First-principles data

GaHf3N2 (P63/mmc) was studied in DFT-r2SCAN, where its formation energy E_f of the most favorable swap defect between two different elements equals 3.34 eV.
Within DFT-HSE06, Cu2Nb8O21 (C2/m) is found to have a mean atomic volume of 11 A^3/atom. When Cu2Nb8O21 (C2/m) is measured, the volume is 10.94 Å³/atom (223 K, diffraction).
Within HSE06, as a correction to r2SCAN+rVV10, monoclinic Cu1 Mo1 O4(001) surface (P2_1/m) (remark: about 1.2 eV less on a face of like energy) is found to have an IP_HSE06 of 9.95 eV and a hybrid-functional (HSE06) electron affinity at the most stable facet of 6.24 eV.
InGeSiSb (Cc) was studied in DFT-r2SCAN, where its formation energy from the elements equals 0.0 eV per atom.
Within DFT-r2SCAN, rhombohedral Cu1 Mg2 Zn3(21-31) surface (R-3m) is found to have a specific surface energy of 1.2 J m-2.
Within DFT-HSE06, monoclinic Ca2 Mg1 Mo1 O6 (P2_1/c) is found to have a computed Eg (direct) of 4.01 eV.
Within r2SCAN+rVV10, YCu3I6 (Pmn21) is found to have a mean atomic volume of 32 A^3/atom.
rhombohedral C4 Hf2 Sc1 Ta1 (R-3m) was studied in DFT-r2SCAN, where its mean atomic volume equals 12 A^3/atom.